Simulation summary

| compound | space group | case | measured | theory | remark | volume [Å³ per atom] |
|---|---|---|---|---|---|---|
| Hf2Ti3B2C3 | Cm | - | - | PBE | - | 11.8 |
| Tm6Ni2Sn | Immm | - | - | PBE | - | 24.3 |
| WS3 | P6/mmm | - | - | PET-MAD-S 1.6 (machine-learned potential) | - | 27.1 |
| CdZnSe2 | R3m | - | - | PET-MAD-S 1.6 (machine-learned potential) | - | 25.7 |
| SrAg2Si2 | I4/mmm | - | volume 20.11 Å³/atom (diffraction) | LDA | - | 19.1 |
| NiS3 | Pmmm | - | - | PBE | - | 14.6 |
| anatase TiO2 | I41/amd | - | volume 11.36 Å³/atom (diffraction) | GFN1-xTB (tight binding) | - | 10.2 |
| MoAl5 | P6_322 | - | volume 15.43 Å³/atom (diffraction) | PET-OMAD-S (machine-learned potential) | - | 15.1 |
| Si2N2O | Cmc21 | -1.2% uniaxial strain along [010] | unstrained Si2N2O (Cmc21): volume 11.76 Å³/atom (diffraction) | PBE | - | 12.1 |
| W3MoS4Se4 | Pmm2 | - | - | GFN1-xTB (tight binding) | doubtful: it relaxed to a cell whose proportions differ from the given one's by over 8% | 18.0 |
| Cd2Ta2O7 (cadmium pyrotantalate) | Fd-3m | - | volume 12.71 Å³/atom (diffraction) | PET-OMat-S+D3(BJ) (machine-learned potential) | - | 13.0 |
| TaVS5 | Pm | - | - | PET-MAD-S 1.6 (machine-learned potential) | - | 20.9 |
| Fe6TeSe5 | R3 | under 4 GPa pressure | - | PET-OMat-S (machine-learned potential) | doubtful: it relaxed to a cell whose proportions differ from the given one's by over 8% | 15.1 |
| WMoSe4 | Pmmn | +1% uniaxial strain along [010] | - | PBE+D3(BJ) | - | 20.0 |
| TiMo | Cmmm | uniaxially strained by +3% along [001] | - | EAM (force field) | doubtful: it relaxed to a cell whose proportions differ from the given one's by over 8% | 16.8 |
| InSn | P63/mmc | - | - | PBEsol | - | 28.2 |